Calculated properties

Formula, Space group, Case, Functional, Remark, Result, measured
CO2, C2, -1% biaxial strain in the (001) plane, r2SCAN, -, lattice constant a 5.974 Å; lattice constant b 9.867 Å; lattice constant c 4.003 Å; density 2.708 g/cm³; mean distance to the nearest neighbour 1.379 Å; shortest distance from O to its first shell of neighbours 1.365 Å, "unstrained CO2 (solid, Pa-3): density = 1.563 g/cm³ (dry ice)"
HfMgPd2, "Fm-3m, no. 225", +2% equibiaxial strain in (111), r2SCAN, -, lattice constant a 6.526 Å; density 9.945 g/cm³; mean distance to the nearest neighbour 2.749 Å; shortest distance from Mg to its first shell of neighbours 2.743 Å; longest distance from Mg to its first shell of neighbours 2.853 Å; strain normal to the (111) plane -1.787 %, -
MgPb3Sn2Te6, "C2/m, no. 12", -, HSE06, -, lattice constant a 19.65 Å; lattice constant b 4.505 Å; lattice constant c 9.036 Å; density 7.046 g/cm³; mean distance to the nearest neighbour 3.115 Å; β of the conventional cell 103.7 °, -
Ba2CuZn, "R3m, no. 160", -, r2SCAN, -, lattice constant a 4.528 Å; lattice constant c 25.58 Å; density 4.425 g/cm³; mean distance to the nearest neighbour 2.993 Å, -
Br3ClGeRb2, "Immm, no. 71", -, HSE06, -, lattice constant a 5.255 Å; lattice constant b 5.478 Å; lattice constant c 17.41 Å; density 3.438 g/cm³; mean distance to the nearest neighbour 2.933 Å, -
zinc-blende HgTe, -, pressure: 6 GPa, PBEsol, -, lattice constant a 6.280 Å; density 8.801 g/cm³; mean distance to the nearest neighbour 2.719 Å; shortest distance from Hg to its first shell of neighbours 2.719 Å; longest distance from Hg to its first shell of neighbours 2.719 Å; change in volume -10.23 %, "HgTe (F-43m) at ambient pressure: density = 8.17 g/cm³; HgTe (zincblende, F-43m) at ambient pressure: a = 6.453 Å (300 K)"
Fe2Si, "P-3m1, no. 164", -, PBEsol, -, lattice constant a 3.883 Å; lattice constant c 4.776 Å; density 7.443 g/cm³; mean distance to the nearest neighbour 2.358 Å, "a = 4.05, c = 5.09 Å (hexagonal); Fe2Si (phase not stated): density = 7 g/cm³"
Bi2SSe2, "R-3m, no. 166", -, HSE06+D3, -, lattice constant a 4.085 Å; lattice constant c 29.17 Å; density 7.185 g/cm³; mean distance to the nearest neighbour 2.859 Å, -
CGaNbTi, "P6_3mc, no. 186", -, r2SCAN, -, lattice constant a 3.085 Å; lattice constant c 13.55 Å; density 6.617 g/cm³; mean distance to the nearest neighbour 2.301 Å, -
AlCs2H6K, "Fm-3m, no. 225", -, r2SCAN, -, lattice constant a 8.842 Å; density 3.247 g/cm³; mean distance to the nearest neighbour 2.139 Å, -
Mo2NbW, "P4/mmm, no. 123", -, r2SCAN, -, lattice constant a 4.509 Å; lattice constant c 3.186 Å; density 12.02 g/cm³; mean distance to the nearest neighbour 2.760 Å, -
BaZnSn, Cmcm, -, r2SCAN, -, lattice constant a 4.689 Å; lattice constant b 8.130 Å; lattice constant c 9.982 Å; density 5.611 g/cm³; mean distance to the nearest neighbour 3.031 Å; mean distance from Zn to its 3 nearest neighbours 2.708 Å, -
IrMnNiV, "Pmmm, no. 47", -1% strain applied along the [100] axis, r2SCAN, doubtful, lattice constant a 3.668 Å; lattice constant b 3.636 Å; lattice constant c 3.821 Å; density 11.63 g/cm³; mean distance to the nearest neighbour 2.582 Å; shortest distance from Ir to its first shell of neighbours 2.582 Å, -
Cu3Au-type Ir3Ti, -, -, r2SCAN, -, lattice constant a 3.857 Å; density 18.07 g/cm³; mean distance to the nearest neighbour 2.728 Å, a = 3.858 Å (diffraction)
Zr2Co3Al, R-3m, -, r2SCAN, -, lattice constant a 5.043 Å; lattice constant c 11.58 Å; density 7.545 g/cm³; mean distance to the nearest neighbour 2.554 Å; mean distance from Zr to its 16 nearest neighbours 2.928 Å, -
AlAuV, "Cmcm, no. 63", -, r2SCAN, -, lattice constant a 4.414 Å; lattice constant b 7.653 Å; lattice constant c 5.630 Å; density 9.599 g/cm³; mean distance to the nearest neighbour 2.638 Å; mean distance from V to its 14 nearest neighbours 2.899 Å, -
GeHf2, "I4/mcm, no. 140", -3% equibiaxial strain in (001), r2SCAN, -, lattice constant a 6.409 Å; lattice constant c 5.373 Å; density 12.93 g/cm³; mean distance to the nearest neighbour 2.742 Å; shortest distance from Hf to its first shell of neighbours 2.770 Å; longest distance from Hf to its first shell of neighbours 3.425 Å, "unstrained GeHf2 (I4/mcm): a = 6.596, c = 5.291 Å (polycrystal, X-ray powder diffraction)"
β1-Cu3Al, Fm-3m, +0.75% uniaxial strain along [111], r2SCAN, -, lattice constant a 5.792 Å; density 7.441 g/cm³; mean distance to the nearest neighbour 2.503 Å; shortest distance from Cu to its first shell of neighbours 2.503 Å; longest distance from Cu to its first shell of neighbours 2.523 Å; mean transverse strain -0.137 %, "unstrained Cu3Al (Fe3Al type (D0_3), Fm-3m): a = 5.832 Å"
FeB-type MnB, Pnma, -, r2SCAN, -, lattice constant a 5.482 Å; lattice constant b 2.957 Å; lattice constant c 4.107 Å; density 6.560 g/cm³; mean distance to the nearest neighbour 1.977 Å, "a = 5.539, b = 2.962, c = 4.127 Å (single crystal, 295 K, single-crystal X-ray diffraction, on the paper's own axes), density = 6.45 g/cm³ (orthorhombic, 298 K)"
coesite (O2Si), -, -0.5% equibiaxial strain in (010), r2SCAN, -, lattice constant a 7.112 Å; lattice constant b 12.43 Å; lattice constant c 7.098 Å; density 2.925 g/cm³; mean distance to the nearest neighbour 1.609 Å; shortest distance from Si to its first shell of neighbours 1.598 Å, "O2Si (coesite, C2/c): a = 7.143, c = 12.36 Å (296 K, monoclinic setting with gamma = 120 deg, X-ray diffraction, on the paper's own axes); unstrained O2Si (α tridymite, C2/c): density = 2.27 g/cm³"
Cl5Fr2OW, "I4mm, no. 107", pressure: 8 GPa, r2SCAN, -, lattice constant a 6.585 Å; lattice constant c 9.828 Å; density 6.414 g/cm³; mean distance to the nearest neighbour 2.443 Å; shortest distance from Fr to its first shell of neighbours 3.296 Å; longest distance from Fr to its first shell of neighbours 3.393 Å, -
CGe8Sn, "R3m, no. 160", -, r2SCAN, -, lattice constant a 3.945 Å; lattice constant c 48.60 Å; density 5.415 g/cm³; mean distance to the nearest neighbour 2.345 Å, -
ordered BaMgSe0.5S1.5, "Pmm2, no. 25", -, r2SCAN, -, lattice constant a 4.286 Å; lattice constant b 5.091 Å; lattice constant c 9.631 Å; density 3.938 g/cm³; mean distance to the nearest neighbour 2.690 Å; shortest distance from Mg to its first shell of neighbours 2.478 Å, -
CaPo, "Fm-3m, no. 225", -, r2SCAN, -, lattice constant a 6.539 Å; density 5.918 g/cm³; mean distance to the nearest neighbour 3.269 Å; mean distance from Po to its 6 nearest neighbours 3.269 Å, "a = 6.514 Å (295 K), density = 6.04 g/cm³ (halite type)"
ordered Al0.5In0.5P0.25As0.25Sb0.5, "Cm, no. 8", -, HSE06, -, lattice constant a 14.28 Å; lattice constant b 4.278 Å; lattice constant c 7.431 Å; density 4.703 g/cm³; mean distance to the nearest neighbour 2.541 Å; β of the conventional cell 99.95 °, -
PtSe2Te2Zr, "C2/m, no. 12", -, rVV10, -, lattice constant a 6.746 Å; lattice constant b 3.892 Å; lattice constant c 11.93 Å; density 7.416 g/cm³; mean distance to the nearest neighbour 2.752 Å; mean distance from Zr to its 6 nearest neighbours 2.919 Å, -
Nb2SnTi, "Ama2, no. 40", -, r2SCAN, -, lattice constant a 5.237 Å; lattice constant b 7.460 Å; lattice constant c 7.534 Å; density 7.952 g/cm³; mean distance to the nearest neighbour 2.693 Å, -
orthorhombic LaLuO3, -, -, HSE06, -, lattice constant a 6.010 Å; lattice constant b 8.399 Å; lattice constant c 5.813 Å; density 8.191 g/cm³; mean distance to the nearest neighbour 2.242 Å; mean distance from Lu to its 6 nearest neighbours 2.220 Å, -
MoReS3Te, "P3m1, no. 156", pressure: 3 GPa, r2SCAN+D3(BJ), -, lattice constant a 3.171 Å; lattice constant c 12.54 Å; density 7.693 g/cm³; mean distance to the nearest neighbour 2.441 Å; shortest distance from Re to its first shell of neighbours 2.340 Å; longest distance from Re to its first shell of neighbours 2.340 Å, -
Se2SnTa, "P-6m2, no. 187", -, r2SCAN, -, lattice constant a 3.437 Å; lattice constant c 9.252 Å; density 8.028 g/cm³; mean distance to the nearest neighbour 2.682 Å; mean distance from Ta to its 6 nearest neighbours 2.589 Å, -
AsGa4N3, "P3m1, no. 156", -, r2SCAN, -, lattice constant a 3.362 Å; lattice constant c 11.26 Å; density 5.964 g/cm³; mean distance to the nearest neighbour 2.006 Å; shortest distance from As to its first shell of neighbours 2.294 Å; longest distance from As to its first shell of neighbours 2.459 Å, -
PbSSeSn2Te, "I4mm, no. 107", -, r2SCAN, -, lattice constant a 4.339 Å; lattice constant c 18.69 Å; density 6.449 g/cm³; mean distance to the nearest neighbour 2.852 Å, -